{"formula": "EuMn2Sb2", "sg": "P3m1", "xc": "PBEsol", "magnetization M [μ_B/atom]": 1.39}
{"formula": "LaTiSi3", "sg": "P6_3/mmc", "xc": "PBEsol", "remark": "doubtful", "D(E) averaged from about 0.2 eV below to about 0.2 eV above EF [states/eV per atom]": 0.268}
{"formula": "NbZr3C2N2", "sg": "Cmmm", "xc": "PBEsol", "average volume per atom [A^3/atom]": 11.8}
{"formula": "MnRe3Ga4Si4", "sg": "I4mm", "xc": "HISS", "remark": "doubtful", "mh* (harmonic average over directions) [m0]": 0.289}
{"formula": "BaNiO3", "sg": "Pm-3m", "xc": "PBEsol", "average volume per atom [A^3/atom]": 11.7, "experiment": "BaNiO3 (P63mc): volume = 13.20 Å³/atom (diffraction)"}
{"formula": "VFePtPd", "sg": "I-4m2", "xc": "r²SCAN", "remark": "doubtful", "average volume per atom [A^3/atom]": 14.1}
{"formula": "Ti3AlC", "sg": "Pm-3m", "case": "+2.4% biaxial strain in the (001) plane", "xc": "WC", "D(E) averaged from about 0.2 eV below to about 0.2 eV above EF [states/eV per atom]": 0.679, "mean in-plane stress σ∥ (positive = tensile) [GPa]": 7.889}
{"formula": "Ba2CaBi2", "sg": "P-3m1", "xc": "HISS", "mh* (harmonic average over directions) [m0]": 0.222, "E_mix (ref. Ba3Bi2 and Ca3Bi2, both P-3m1) [meV atom⁻¹]": 68.51}
{"formula": "BeCd2HgTe4", "sg": "I-42m", "xc": "PET-OMat-S (machine-learned potential)", "average volume per atom [A^3/atom]": 32.4}
{"formula": "ordered KIn0.5Ga0.5H2", "sg": "Amm2", "xc": "HSE06", "calculated direct gap Eg,dir [eV]": 1.764}
{"formula": "BC8 Si", "case": "biaxially strained by -2.4% in the (001) plane", "xc": "SCAN", "E(ε) − E(0) [meV atom⁻¹]": 15.18, "mean in-plane stress σ∥ (positive = tensile) [GPa]": -5.509}
{"formula": "ordered LiCaP0.5As0.5", "sg": "P-6m2", "xc": "PBEsol", "lowest zone-center optical phonon frequency (negative if imaginary) [cm-1]": 68.56, "average high-frequency dielectric constant": 9.269, "isotropically averaged refractive index n(λ → ∞)": 3.045}
{"formula": "Na2ThAs2", "sg": "P-3m1", "case": "biaxially strained by +2.4% in the (11-20) plane", "xc": "PBEsol", "average volume per atom [A^3/atom]": 26.7}
{"formula": "Fr4CuBr3", "sg": "Cmmm", "xc": "r²SCAN", "average volume per atom [A^3/atom]": 52.2}
{"formula": "ZrRuAg2", "sg": "P4/mmm", "xc": "r²SCAN", "density [g/cm³]": 10.03, "⟨dNN⟩ [angstrom]": 2.709, "a-axis lattice constant [angstrom]": 3.831, "c-axis lattice parameter [angstrom]": 4.603, "average of the 12 shortest interatomic distances from the Ag site [angstrom]": 2.899}
{"formula": "InAl4P5", "sg": "I-4", "xc": "r²SCAN", "remark": "doubtful", "electron effective mass m* [m0]": 0.33}